Computed values

crystal & symmetry & theory & remark & result & expt. \\
\hline
cubic praseodymium dihydride & - & optB88-vdW & - & lattice constant a 5.549 Å & a = 5.518 Å \\
BaV6O11 & P63/mmc & r2SCAN+D4 & - & bulk modulus 205 GPa & - \\
CdCl2-type iron dichloride & - & r2SCAN+U+rVV10 & - & spin moment of Fe 3.62 μB & ordered moment = 4.4 μB (hexagonal, for Fe, neutron diffraction) \\
USi2 & I41/amd & r2SCANh & - & formation energy -0.6 eV/atom & formation enthalpy = -131 kJ/mol (direct-reaction calorimetry) \\
Ba2GdInTe5 & Cmc21 & r2SCANh & - & volume 37 Å³/atom & volume = 35.32 Å³/atom (153 K, diffraction) \\
tetragonal CsPb2Br5 & I4/mcm & SCAN & - & elastic constant C33 15.8 GPa; elastic constant C44 9.2 GPa; elastic constant C66 16.3 GPa & - \\
brownmillerite-type dicalcium ferrite & - & r2SCAN+D4 & - & formation energy -2.5 eV/atom & formation enthalpy = -511.3 kcal/mol, or -2.4636 eV/atom (298 K) \\
manganese(II) metasilicate & P21/c & rVV10 & - & bulk modulus 84 GPa & bulk modulus = 102 GPa (clinopyroxene P21/c) \\
Bi2Fe4O9 & Pbam & revPBE+D3 & D3 may have made this false & spin moment of Fe 3.56 μB; spin moment of O 0.17 μB & ordered moment = 3.73 μB (single crystal, for Fe, 15 K, single-crystal neutron diffraction) \\
langasite-type calcium tantalum gallium silicate & - & r2SCAN+D4 & - & isotropic shear modulus 42.3 GPa; isotropic Young's modulus 113 GPa; isotropic Poisson's ratio 0.337; elastic constant C11 164 GPa; elastic constant C12 80.2 GPa; elastic constant C13 82.6 GPa & C11 = 156.3 GPa (impedance and pulse-echo), C12 = 75.2 GPa (impedance and pulse-echo), C13 = 85.5 GPa (impedance and pulse-echo) \\
Sr(OH)2 & Pnma & PBE0 & - & calculated least direct gap 6.75 eV & - \\
bismuth selenide iodide & Pnma & r2SCAN+rVV10 & - & formation energy -0.5 eV/atom & formation enthalpy = -0.3538 eV/atom (powder, 298 K, EMF with an ionic-liquid electrolyte) \\